Simulation summary

formula & symmetry & system & method & remark & result & measured \\
\hline
K2MnGeF6 & R-3 & -2% biaxial strain in the (0001) plane & evGW0@r²SCAN & - & calculated electronic band gap 5.6 eV & - \\
Nb4VRh5 & P4/mmm & - & PET-OMat-S (machine-learned potential) & - & V/N 16 Å³/atom & - \\
KAlSe$_2$ & I4/mcm, no. 140 & - & optPBE-vdW & - & V/N 27 Å³/atom & - \\
Hf3SSe3Te2 & Cm & on the lattice of Pt3SSe3Te2 & rev-vdW-DF2 & - & average distance from each atom to its closest neighbor 2.597 angstrom; Hf-site bond length averaged over the 6 nearest neighbours 2.703 angstrom & - \\
MgHg$_2$ZnSe$_4$ & R3m, no. 160 & - & HSE06 & - & calculated smallest direct gap 0.980 eV & - \\
Na$_2$TaBiS$_6$ & R-3, no. 148 & - & SOGGA & doubtful: it includes the strain energy of another functional's geometry & E$_f$ -0.5 eV atom⁻¹ & - \\
TaRe3S5Te3 & Pm & - & r²SCAN+D3(BJ) & - & DOS within ~0.4 eV of E$_F$ 0.252 states/eV per atom & - \\
HfTe & I4$_1$md, no. 109 & - & r2SCAN & - & V/N 23 Å³/atom & - \\
Rh8Al5Ga3 & P1 & P1 order with 50% unlike pairs & r2SCAN & - & ρ$_{calc}$ 8.761 g/cm³; average distance from each atom to its closest neighbor 2.509 angstrom; a 6.787 angstrom; unit-cell edge length b 6.787 angstrom; cell length c 6.789 angstrom & - \\
Mg$_2$CdSn$_3$O$_6$ & Cm, no. 8 & - & r2SCAN & doubtful: it includes the strain energy of another functional's geometry & E$_f$ -1.8 eV atom⁻¹ & - \\
C10H10O2S2 & C2/c & - & rVV10 & - & V/N 10 Å³/atom & volume = 10.54 Å³/atom (153 K, diffraction) \\
D019 Fe$_3$Ge & - & - & PBEsol+SOC & - & net magnetization 1.6 μB/atom & saturation moment per atom = 1.43 μB (Ni3Sn type) \\
Ba$_3$SrZn$_3$Cl$_{14}$ & P31m, no. 157 & - & PBEsol & doubtful & harmonic average of the effective mass of holes over crystal directions 2.094 mₑ & - \\
Ag$_2$AsOF$_5$ & Imm2, no. 44 & -2% biaxial strain in the (001) plane & r2SCAN & - & median photon energy of the optical transitions 10.66 eV; E$_{strain}$ 3.819 meV per atom; average in-plane normal stress (+ tensile, − compressive) -1.544 GPa & - \\
krypton (Kr) & Fm-3m, no. 225 & at 6 GPa & r²SCAN+D3(BJ) & - & electron effective mass m* 0.36 mₑ & Kr (solid, Fm-3m) at ambient pressure: electron mass = 0.5 m_e (from Wannier series of methyl iodide impurity, impurity absorption spectra) \\
LiRhS$_2$ & R-3m, no. 166 & - & PBEsol+DMFT & - & calculated electronic band gap 1.3 eV & - \\
MgCdC$_2$N$_4$ & R-3m, no. 166 & on the lattice of MgZnC2N4 & GW (G0W0@r²SCAN) & - & calculated electronic band gap 5.1 eV & - \\
PbSnSeTe & P4mm, no. 99 & -3% uniaxial strain along [001] & PBEsol & doubtful & E$_{strain}$ 9.769 meV per atom & - \\
NbTi$_2$SSe$_5$ & P3m1, no. 156 & - & HSE06 & doubtful: it includes the strain energy of another functional's geometry & E$_f$ -1.2 eV atom⁻¹ & - \\
Fe$_{13}$Ga$_3$ & Amm2, no. 38 & - & PBEsol & - & V/N 11 Å³/atom & - \\
FeAg2Al3Ga3 & P-62m & - & MACE-MPA-0 (machine-learned potential) & - & B$_0$ 80 GPa & - \\
InGa$_2$Al$_3$N$_6$ & P3m1, no. 156 & - & SOGGA11-X & - & V/N 12 Å³/atom & - \\
Sr$_5$CaO$_6$ & C2/m, no. 12 & -3% biaxial strain in the (010) plane & HSE06 & - & a 6.069 angstrom; unit-cell edge length b 11.06 angstrom; cell length c 6.066 angstrom; ρ$_{calc}$ 4.967 g/cm³; average distance from each atom to its closest neighbor 2.461 angstrom; shortest center-to-vertex distance in the O coordination polyhedron 2.403 angstrom & - \\
Zn$_2$SeTe & R3m, no. 160 & R3m order with 12% unlike pairs & r2SCAN & - & V/N 26 Å³/atom & - \\
ZnTlGaSe2Te2 & C2 & on the lattice of ZnInGaSe2Te2 & HSE03 & - & calculated electronic band gap 0.7 eV & - \\
Hf$_2$SnSSe$_5$ & Cm, no. 8 & - & r²SCAN+D3(BJ) & - & V/N 25 Å³/atom & - \\
Fe7Ni2 & P-3m1 & +3.6% biaxial strain in the (0001) plane & PBEsol & - & calculated electronic band gap 0.0 eV & - \\
Ru$_2$Pt$_7$ & P-31m, no. 162 & - & HSE06 & - & B$_0$ 292 GPa & - \\
C$_8$H$_6$S$_2$ & P2$_1$/c, no. 14 & +1.5% uniaxial strain along [001], other dimensions held & SCAN & - & harmonic average of the effective mass of holes over crystal directions 5.251 mₑ & - \\
AsSe$_2$ & C2/m, no. 12 & - & r²SCAN+D3(BJ) & - & V/N 25 Å³/atom & - \\
RbAlP & C2/m, no. 12 & -0.8% uniaxial strain along [010] & r2SCAN & - & harmonic average of the effective mass of holes over crystal directions 0.492 mₑ; E$_{strain}$ 0.384 meV per atom; uniaxial stress (tension positive) -0.581 GPa & - \\
C$_8$H$_5$ClN$_4$ & P-1, no. 2 & at 1.5 GPa & HSE06+D3(BJ) & - & calculated electronic band gap 3.7 eV & - \\